Crystal  Space group  Case  observed  Method  Remark  Result
orthorhombic zinc silicon nitride  -  -  -  LDA  -  calculated direct gap E_g,dir 4.285 eV
Cu3Au-type PtCu3  -  pressure: 2.5 GPa  -  PBEsol  doubtful  density of electronic states g(E) within roughly 0.2 eV on either side of the Fermi level 0.478 states/eV per atom; mean Fermi speed 5.067 10⁵ m/s
ordered Sn0.2Si0.8C  #119  pressure: 5 GPa  -  PBEsol  without LO-TO splitting  highest Γ-point phonon frequency 899 cm-1
YLuSi2O7  C2  -  -  PBE  -  cell volume per atom 13.1 Å^3/atom
boron nitride  #194  (0001) plane strained biaxially by +1.2%  -  non-SCC DFTB+LJ (tight binding)  doubtful  reciprocal of the direction-averaged inverse hole effective mass 1.017 m₀
SnZn3Te4  #123  pressure: 4 GPa  -  r2SCAN  -  cell volume per atom 24.1 Å^3/atom
gallium phosphide  #186  at the lattice parameters of GaAs  GaP (P63mc): band gap 2.19 eV (nanostructure, film, 10 K, photoluminescence excitation)  PBEsol  -  calculated direct gap E_g,dir 0.860 eV
L12 Ni3Pt  -  -  -  r2SCAN  doubtful: it includes the strain energy of another functional's geometry  heat of formation -0.09 eV atom⁻¹
ordered Sc0.25In0.25Al0.5N  #82  (001) plane strained biaxially by +2%  -  PBE  -  strain perpendicular to the (001) plane -2.864 %
Mg3CrO4F  #140  -  -  PBE+U  -  net magnetization 0.00 μB per atom
ScB3N4  #44  -  -  PBE+D3(BJ)  -  heat of formation -0.45 eV atom⁻¹
VAsBr  -  sheet  -  MS2  -  net magnetization 0.33 μB per atom